Crystal & Space group & Case & Theory & Calculated smallest direct gap [eV] & measured \\
\hline
1T-hafnium diselenide & P$\bar{3}$m1, No. 164 & +1.5% (0001) biaxial strain & r2SCAN0 & 2.927 & unstrained HfSe2 (1T, P-3m1): smallest direct gap = 2.02 eV (reflectivity) \\